Calculated properties

crystal  symmetry  experimental value  functional  volume per atom [Å³ per atom]
Mg2Ga  P-62c  volume 20.15 Å³/atom (diffraction)  OFR2  19.3